First-principles data

tetragonal hafnium silicon selenide (HfSiSe) (P4/nmm), -1% biaxial strain in the (100) plane
functional: PET-OMat-S (machine-learned potential)
average volume per atom: 18.2 Å³/atom
experimental value: unstrained HfSiSe (P4/nmm): volume = 18.27 Å³/atom (diffraction)

Sc6Bi2SbTe3 (C2/m)
functional: r2SCAN
average volume per atom: 26.1 Å³/atom

tetragonal NpSbTe (P4/nmm)
functional: PET-OMat-S (machine-learned potential)
average volume per atom: 28.4 Å³/atom

tetragonal Sr₄Au₃Sb (strontium gold antimonide) (I4/mmm), -1% biaxial strain in the (001) plane
functional: r2SCAN+SOC
average volume per atom: 28.6 Å³/atom

monoclinic Ag-Cu compound Ag₃Cu₅ (P2/m), +3% biaxial strain in the (001) plane
functional: PBEsol
average volume per atom: 13.6 Å³/atom

gupeiite (triiron silicide), -1.5% uniaxial strain along [111]
functional: PBEsol
average volume per atom: 10.5 Å³/atom
experimental value: unstrained Fe3Si (Fm-3m): volume = 11.24 Å³/atom (diffraction)

MnPtCuAl (F-43m), spins parallel
functional: vdW-DF2
average volume per atom: 15.0 Å³/atom

Ga2Si2O7 (C2/m), -3.6% uniaxial strain along [001]
functional: r2SCAN
average volume per atom: 10.3 Å³/atom